First-principles data

Compound, Symmetry, System, Theory, Remark, Result, measured
trigonal YScInN3, P3m1, "(11-20) face, film thickness 8.3 Å", r2SCAN meta-GGA, -, ionization potential 3.6 eV, -
rhombohedral CsICl2, R-3m, "(11-20) face, film thickness 12.0 Å", HSE06@PBE, -, "calculated direct gap Eg,dir 3.486 eV", -
trigonal ordered W0.75Mo0.25S1.75Se0.25, P3m1, "neutral Se vacancy defect, 48-site supercell", PBE+D3(BJ), -, mean outward NN displacement Δr around the defect -0.049 angstrom; displacement d_max of the most displaced host atom 0.057 angstrom, -
Hf3SeS5, -, 2D form, optB86b-vdW, -, EA 5.9 eV, -
monoclinic Mo3ReS4Te4, Pm, "neutral native S interstitial, 24-site supercell", PBE+D3(BJ), -, average DOS within approximately ±0.4 eV of the Fermi level 0.219 states/eV per atom, -
TiO2(B), C2/m, "(100) surface, 17.6 Å film", DFT (PBE), -, ionization potential 7.5 eV, "TiO2 (anatase, I41/amd): ionisation energy = 7.3 eV (valence band maximum relative to vacuum)"
Mo4SSe7, Cm, "neutral Mo vacancy (site 4 of 4), 24-atom cell, from the pure elements", DFT-LDA, doubtful: it includes the strain energy of another functional's geometry, E_f 5.0 eV, -
orthorhombic LaY2NbO7, Cmcm, -, DFT (PBEsol), doubtful: it includes the strain energy of another functional's geometry, enthalpy of formation -3.4 eV/atom, -
rhombohedral LaCo2Ge, R-3m, -, DFT-LDA, -, enthalpy of formation -0.4 eV/atom, -
monoclinic ordered Hf0.75Ti0.25S2, P2/m, -, PBE+D3(BJ), -, average interlayer spacing 5.709 angstrom, -
BaTaO3, Pm-3m, "Nb substituting for Ta, 25% Nb", DFT (PBEsol), -, average DOS within approximately ±0.4 eV of the Fermi level 0.238 states/eV per atom, -
orthorhombic ordered Si0.5Ge0.5, Pmma, "(100) face, H-capped slab of thickness 4.0 Å", HSE06@PBE, -, "calculated direct gap Eg,dir 2.848 eV", -
orthorhombic ordered W0.5Mo0.5, Cmmm, "(100) face, film thickness 7.9 Å", rVV10, -, workfunction 4.4 eV, -
CuPt-ordered In0.5Ga0.5P, -, "Ti at the In position, sublattice concentration 1/7", DFT (PBEsol), -, total spin magnetic moment of the cell 0.926 μB; maximum local spin moment 0.627 μB, -
rhombohedral TaS2, R-3m, -, PBE+D3(BJ), -, V/N 19 Å³ per atom, TaS2 (Fmm2): volume = 35.06 Å³/atom (diffraction)
hexagonal TiSSe, P63mc, -, PBE+D3(BJ), -, V/N 20 Å³ per atom, -
cubic ordered Al0.25Ga0.75P, P-43m, -, revPBE, -, V/N 22 Å³ per atom, -
trigonal Ga2AlP3, P3m1, "(11-20) face, film thickness 3.9 Å", HSE06@PBE, -, ionization potential 6.2 eV, -
TiSi, -, "slab model of the (100) surface, t ≈ 10 Å, outermost Si atoms replaced with Al", vdW-DF2, -, workfunction 3.2 eV, -
tetragonal SnIrO4, I41md, "neutral native O interstitial, 24-site supercell", DFT (PBE), -, average DOS within approximately ±0.4 eV of the Fermi level 0.377 states/eV per atom, -
hexagonal CdZn2O3, P63mc, "neutral Zn vacancy defect (site 1 of 2), relative to the pure elements, supercell of 48 atoms", DFT (PBEsol), -, E_f 5.4 eV, -
Sn3S4Se2, Cm, -, PBE+D3(BJ), -, enthalpy of formation -0.5 eV/atom, -
TiMoS2Se2, P3m1, "As substituting for S (next to 3 Mo), 1 in 8", rVV10, -, substitutional energy 1.7 eV, -
trigonal ordered W0.5Mo0.5Se1.5Te0.5, P3m1, "Ta at the W position, sublattice concentration 1/4", rev-vdW-DF2, "doubtful: the moment doesn't fit the electron count, so bands are partly filled on this k-mesh", total spin magnetic moment of the cell 0.587 μB; maximum local spin moment 0.087 μB, -
trigonal CdZrP2, P3m1, "Hf at the Zr position, sublattice concentration 1/9", HSE06 hybrid DFT, -, calculated largest Eg near the Fermi energy 0.379 eV; calculated ε(lowest unoccupied) − ε(highest occupied) 0.379 eV, -
4H-ZnS, P63mc, "(11-20) face, film thickness 9.5 Å", DFT (PBEsol), -, EA 3.6 eV, "ZnS (cubic, F-43m): electron affinity = 3.9 eV (298 K)"
ZrTiO4, P2/c, -, DFT (PBE), -, calculated band gap 2.8 eV, "ZrTiO4 (alloy, Pbcn): band gap = 3.65 eV (diffuse reflectance at room temperature)"
herzenbergite (SnS), -, "(010) face, film thickness 8.1 Å", DFT (PBEsol), -, ionization potential 5.2 eV, "SnS (Pnma): ionisation energy = 4.71 eV (single crystal, 300 K, XPS)"
monoclinic SnPbGe6Te8, Cm, -, PET-OMat-S (machine-learned potential), -, "speed of sound (shear waves, polycrystal) 1.696 km s⁻¹; Debye temperature from elastic constants 180.6 K", -
pilsenite (Bi4Te3), -, "(11-20) face, film thickness 8.9 Å", DFT (PBE), -, ⟨dNN⟩ 2.990 angstrom; film thickness measured between the outermost atomic centers 6.665 angstrom; minimum distance between any two atoms 2.882 angstrom, -
tetragonal Ti2CrN3, I4/mmm, -, PET-OMat-S (machine-learned potential), -, V/N 9 Å³ per atom, -
hcp Rh, -, "(11-20) face, film thickness 9.5 Å", DFT-LDA, -, average DOS within approximately ±0.2 eV of the Fermi level 1.910 states/eV per atom, -